{"compound": "CuCoPtTi", "space_group": "P21/m", "method": "PBEsol", "remark": "doubtful: the cell and its end members may not have kept one structure", "enthalpy of mixing ΔH_mix from the P21/m end members TiPtCu2 and TiPtCo2 [meV/atom]": 10.99}
{"compound": "AmP", "space_group": "Fm-3m", "system": "neutral P-on-Am antisite, 32-atom cell", "method": "LDA", "electronic DOS in a window of about ±0.4 eV centered on the Fermi energy [states/eV per atom]": 1.826, "DOS spin polarization near EF [%]": 95.13, "net magnetic moment of the simulation cell (spin only) [μ_B]": 89.79, "maximum local spin moment [μ_B]": 5.699}
{"compound": "SnBr2", "space_group": "Pnma", "system": "neutral Br vacancy (2-fold site), 24-atom cell", "method": "r2SCAN", "net magnetic moment of the simulation cell (spin only) [μ_B]": 1, "maximum local spin moment [μ_B]": 0.178}
{"compound": "WFePt2", "space_group": "I4/mmm", "system": "(100) surface, 7.5 Å film", "method": "HSE06", "electronic DOS in a window of about ±0.2 eV centered on the Fermi energy [states/eV per atom]": 0.400, "DOS spin polarization near EF [%]": -11.91, "maximum local spin moment [μ_B]": 3.350}
{"compound": "InAgIrMg (110)", "space_group": "F-43m", "system": "4.6 Å film", "method": "r2SCAN", "mean nearest-neighbour (NN) spacing [angstrom]": 2.697, "slab thickness between the outermost nuclei [angstrom]": 2.628, "minimum nearest-neighbour distance [angstrom]": 2.633}
{"compound": "Ir2Na2RbK3Br12", "space_group": "Cm", "method": "PET-MAD-S 1.6 (machine-learned potential)", "volume [Å³/atom]": 33}
{"compound": "ZnGaInO4", "space_group": "R3m", "method": "HSE06", "computed largest eigenvalue gap in the neighborhood of the Fermi level [eV]": 3.020, "computed energy of the lowest unoccupied state relative to the highest occupied state [eV]": 3.020, "expt.": "ZnGaInO4 (R-3m): band gap 3.27 eV (powder, optical gap)"}
{"compound": "Pd6Y2Sb3 (10-10)", "space_group": "P-62m", "system": "6.6 Å film", "method": "r2SCAN", "electronic DOS in a window of about ±0.2 eV centered on the Fermi energy [states/eV per atom]": 0.657}
{"compound": "RbKSb2S4", "space_group": "C2", "method": "HSE06", "formation enthalpy [eV per atom]": -0.8}
{"compound": "TaHfS2Se2", "space_group": "C2/m", "system": "2D form, 2 layers", "method": "HISS", "remark": "doubtful", "E_vac − EF [eV]": 5.1}
{"compound": "AlScRb2F4Cl4", "space_group": "I4/mmm", "method": "GW (G0W0 from HSE06)", "computed energy band gap [eV]": 9.0}
{"compound": "Fe4Co8SiGe3", "space_group": "Pm-3m", "method": "MS-PBEl", "computed energy band gap [eV]": 0.0}
{"compound": "Zn4Rh6SrBa", "space_group": "P6/mmm", "method": "r2SCAN", "computed energy band gap [eV]": 0.0}
{"compound": "Ca6Mg2N", "space_group": "Fm-3m", "method": "r2SCAN", "lattice parameter a [angstrom]": 10.32}
{"compound": "Pt2PTe3", "space_group": "P-3m1", "method": "r2SCAN", "formation enthalpy [eV per atom]": -0.3}
{"compound": "MnCO3 (001)", "space_group": "P2/c", "system": "11.6 Å film", "method": "HSE06", "remark": "not the ground state", "CBM depth below vacuum [eV]": 2.2}
{"compound": "ZnCd3Se3Te", "space_group": "Pmm2", "system": "neutral Cd monovacancy (site 3 of 3), 32-atom cell, from the pure elements", "method": "r2SCAN+rVV10", "remark": "doubtful: it includes the strain energy of another functional's geometry", "ΔEf [eV]": 3.6}
{"compound": "ScLuO2 (11-20)", "space_group": "R-3m", "system": "3.5 Å film", "method": "LDA", "remark": "doubtful: it includes the strain energy of another functional's geometry", "surface energy per unit area [J/m^2]": 1.2}
{"compound": "Hf2S2SeTe", "space_group": "P1", "system": "neutral Li interstitial, 24-atom cell", "method": "rVV10", "remark": "doubtful: it relaxed to a cell whose proportions differ from the given one's by over 8%", "electronic DOS in a window of about ±0.4 eV centered on the Fermi energy [states/eV per atom]": 0.284}
{"compound": "Zn4RbAs3", "space_group": "P4/mmm", "system": "neutral As monovacancy (8-fold site), 32-atom cell", "method": "B3LYP", "remark": "doubtful", "net magnetic moment of the simulation cell (spin only) [μ_B]": 0.498, "maximum local spin moment [μ_B]": 0.058}
{"compound": "In14Ni3Pd3", "space_group": "R3m", "system": "Pt replacing Ni, 1 in 6", "method": "HSE06", "ΔE_sub [eV]": -1.2}
{"compound": "PtSnS2Se2", "space_group": "C2/m", "system": "2D form, 1 layer", "method": "rev-vdW-DF2", "optical absorption of the free-standing film at λ = 589 nm [%]": 7.270, "optical absorption of the free-standing film at λ = 193 nm [%]": 12.64}
{"compound": "AlIn2PAs2", "space_group": "P3m1", "system": "Ge replacing As (site 3 of 4), 1 in 16", "method": "TPSSh", "remark": "doubtful: a missing or small moment may come from starting with too little spin, or none", "net magnetic moment of the simulation cell (spin only) [μ_B]": 0.000, "maximum local spin moment [μ_B]": 0.000}
{"compound": "Rb2Sb2Al2O7 (10-10)", "space_group": "P-3m1", "system": "14.8 Å film", "method": "SevenNet-l3i5 (machine-learned potential)", "surface energy per unit area [J/m^2]": 1.1}
{"compound": "MgC2", "space_group": "P42/mnm", "system": "Te replacing Mg, 25% Te", "method": "r2SCAN", "lattice parameter a [angstrom]": 4.100, "c lattice constant [angstrom]": 5.102, "relative change in volume per atom [%]": 12.69}
{"compound": "Pb6PtNiSrBa", "space_group": "Amm2", "method": "HSE06", "computed energy band gap [eV]": 0.0}
{"compound": "Zn3Hg2S4Se", "space_group": "I-4m2", "method": "r2SCAN", "me* [m0]": 0.12}
{"compound": "Sn4PdNi2", "space_group": "C2/m", "method": "HISS", "computed energy band gap [eV]": 0.0}
{"compound": "InZnAu14", "space_group": "P4/mmm", "method": "optB88-vdW", "electronic DOS in a window of about ±0.4 eV centered on the Fermi energy [states/eV per atom]": 0.314}
{"compound": "Sn2In3PtSr3", "space_group": "P31m", "system": "neutral Sn-on-In antisite defect, 27-atom cell", "method": "r2SCAN+rVV10", "electronic DOS in a window of about ±0.4 eV centered on the Fermi energy [states/eV per atom]": 0.327}
{"compound": "ZnTiF6", "space_group": "R-3", "system": "(11-20) surface, 13.3 Å film", "method": "r2SCAN", "CBM depth below vacuum [eV]": 6.6}
{"compound": "SrBaSeTe (11-20)", "space_group": "R3m", "system": "7.0 Å film", "method": "r2SCAN", "mean nearest-neighbour (NN) spacing [angstrom]": 3.179, "slab thickness between the outermost nuclei [angstrom]": 5.038, "minimum nearest-neighbour distance [angstrom]": 3.076}